Calculated properties

| Compound | Symmetry | System | observed | Method | Remark | Result |
|---|---|---|---|---|---|---|
| Mn₃Co | No. 194 | - | - | vdW-DF2 | - | formation energy per atom 0.0 eV atom⁻¹ |
| L12 AuPd₃ | No. 221 | - | - | r2SCAN | - | density of states within about 0.2 eV of the Fermi energy 1.242 states/eV per atom; average band velocity magnitude at EF 2.967 10⁵ m/s |
| SrCa₃Te₂S₂ | No. 65 | -0.75% isotropic strain within the (001) plane | - | PBEsol | - | lowest q = 0 optical phonon frequency ν_opt (minus sign if imaginary) 46.25 cm^-1; average high-frequency dielectric constant 6.010; long-wavelength index of refraction (isotropic average) 2.451 |
| KBrCl₂ | No. 194 | at the lattice parameters of RbBrCl₂ | - | PBEsol | - | lowest q = 0 optical phonon frequency ν_opt (minus sign if imaginary) 16.84 cm^-1; average high-frequency dielectric constant 2.449; long-wavelength index of refraction (isotropic average) 1.565; birefringence n∥ − n⊥ relative to the optic axis 0.518 |
| Mg₇Zn | No. 225 | - | - | r2SCAN | - | formation energy per atom 0.0 eV atom⁻¹ |
| Pb₃SnSe₄ | No. 166 | -2% isotropic strain within the (0001) plane | - | CHGNet 0.3.0 (machine-learned potential) | - | strain energy per atom 1.278 meV atom⁻¹; average in-plane stress (σxx + σyy)/2 (tensile > 0) -0.329 GPa |
| V₃W₅ | No. 123 | - | - | HSE06 | - | density of states within about 0.2 eV of the Fermi energy 0.452 states/eV per atom |
| SnMoS₂Se₂ | No. 187 | - | - | LDA | - | cell volume per atom 20 Å3/atom |
| CrAg₃S₄ | No. 215 | at the lattice parameters of CrAg₃Se₄ | - | BLYP | - | magnetization M 0.2 μ_B/atom |
| In4Ga2P3As3 | P3m1 | - | - | PET-OMat-S (machine-learned potential) | - | formation energy per atom -0.2 eV atom⁻¹ |
| HfTiNbCu | No. 99 | - | - | PBEsol | - | cell volume per atom 17 Å3/atom |
| Li5AuO2Te | P4/mmm | - | - | PBEsol | - | Voigt–Reuss–Hill shear modulus 18.06 GPa; Young's modulus (Voigt–Reuss–Hill average) 48.08 GPa; C11 80.86 GPa; C12 17.92 GPa; C13 37.27 GPa |
| CoNi₃Mn₄ | No. 229 | - | - | MEAM (force field) | - | highest phonon frequency at q = 0 for the cell used in the calculation 306.2 cm^-1; ΔH_mix relative to NiMn (Pm3̄m) and CoMn (Pm3̄m) 7.316 meV atom⁻¹ |
| PbZn₃Se₂Te₂ | No. 160 | - | - | PBEsol | without LO-TO splitting | top zone-centre optical mode 202 cm^-1 |
| GaAl₂BP₄ | No. 156 | +0.5% isotropic strain within the (0001) plane | - | GFN1-xTB (tight binding) | - | cell volume per atom 20 Å3/atom |
| In3AlAs3Bi | R3m | - | - | PBEsol | - | density of states within about 0.2 eV of the Fermi energy 0.106 states/eV per atom; Voigt–Reuss–Hill shear modulus 21.27 GPa; Young's modulus (Voigt–Reuss–Hill average) 56.06 GPa; C11 81.98 GPa; C12 37.43 GPa; C13 32.59 GPa |
| Cu₂VTeS₃ | No. 8 | - | - | rVV10 | - | cell volume per atom 23 Å3/atom |
| ScTi₂B₆ | No. 191 | at the lattice parameters of ScV₂B₆ | - | r2SCAN | - | resistivity ρ at 300 K 5 μΩ·cm |
| MoNi4 | I4/m | -1.5% biaxial strain in the (001) plane | unstrained MoNi4 (I4/m): band gap = 0 eV (metallic, no gap) | TM | - | computed bandgap energy 0.0 eV |
| TaNbP₂ | No. 25 | +1.5% isotropic strain within the (010) plane | - | PBEsol | - | density of states within about 0.2 eV of the Fermi energy 0.114 states/eV per atom; strain energy per atom 7.022 meV atom⁻¹; average in-plane stress (σxx + σyy)/2 (tensile > 0) 4.847 GPa |
| rock-salt SrO | - | +2.25% uniaxial strain parallel to [001] | unstrained SrO (NaCl structure, Fm-3m): smallest direct gap = 5.79 eV (2 K, at X) | HSE06 | - | computed min. direct gap 4.815 eV |
| ZrW₂S₅Se | No. 8 | +1.5% isotropic strain within the (001) plane | - | LAK | - | computed bandgap energy 0.0 eV |
| CGe₃Si | No. 44 | - | - | r2SCAN | - | formation energy per atom 0.4 eV atom⁻¹ |
| Be₂STe | No. 122 | (001) plane strained biaxially by +3.6%, remaining dimensions unchanged | - | r2SCAN | - | strain energy per atom 23.91 meV atom⁻¹; average in-plane stress (σxx + σyy)/2 (tensile > 0) 5.433 GPa |
| Na₃AgCl₃Br | No. 221 | - | - | r2SCAN+D3(BJ) | - | formation energy per atom -1.7 eV atom⁻¹ |
| HfZr₃N | No. 221 | - | - | HSE06 | - | density of states within about 0.2 eV of the Fermi energy 0.729 states/eV per atom |
| SrAu2MgSn | I-4m2 | - | - | HSE06 | - | density of states within about 0.2 eV of the Fermi energy 0.436 states/eV per atom; Voigt–Reuss–Hill shear modulus 21.13 GPa; Young's modulus (Voigt–Reuss–Hill average) 56.99 GPa; C11 94.75 GPa; C12 33.14 GPa; C13 55.55 GPa |
| Cs₂HfCl₄Br₂ | No. 139 | - | - | PBEsol | - | formation energy per atom -2.0 eV atom⁻¹ |
| NiPd₅ | No. 189 | - | - | HSE06 | - | lowest q = 0 optical phonon frequency ν_opt (minus sign if imaginary) -255.4 cm^-1 |
| Ge₅SSeTe₃ | No. 8 | - | - | HSE06 | - | computed min. direct gap 1.009 eV |
| WVZrSnS₈ | No. 2 | - | - | SevenNet-l3i5 (machine-learned potential) | - | compression modulus 31 GPa |
| Mg₂Ga₂Se₅ | No. 164 | at the lattice parameters of Mg₂Al₂Se₅ | - | PBEsol+D3(BJ) | - | computed min. direct gap 0.463 eV |